NaTl2O2F3 (No. 166); r²SCAN+rVV10; volume: 16 Å³/atom
cubic K3Sb; r2SCAN; density: 2.63 g/cm³; energy above competing phases: 15 meV/atom; cohesive energy: 1.82 eV/atom [observed: density 2.59 g/cm³ (cubic, X-ray density)]
NpIn3 (No. 221); r2SCAN; magnetic moment: 0.0 μB/atom
Al2SnTe4 (No. 125); HSE06; calculated least direct gap: 1.53 eV
B2AsP (I-42d); HSE06; calculated least direct gap: 2.05 eV; density: 4.23 g/cm³; energy above competing phases: 16 meV/atom
Hf2In5 (No. 127); r2SCAN; magnetic moment: 0.0 μB/atom
Cs2CaMgBi2 (No. 49); HSE06; calculated band gap: 1.4 eV
Li3YSb2 (No. 164); HSE06; calculated band gap: 0.2 eV
YbCuPb (No. 194); r2SCAN; magnetic moment: 0.0 μB/atom
Fe12As5 (No. 155); r2SCAN; volume: 13 Å³/atom [observed: Fe12As5 (R3): volume 12.74 Å³/atom (diffraction)]
ordered LiMg0.75Hg0.25As (No. 215); PBEsol, quasi-harmonic to first order; mean linear thermal expansion at 300 K by PBEsol: 17.3 10⁻⁶/K; mean linear thermal expansion from 300 to 1000 K by PBEsol: 18.6 10⁻⁶/K; mean Grüneisen parameter at 300 K by PBEsol: 1.30
LuOBr (P4/nmm); HSE06; calculated least direct gap: 5.56 eV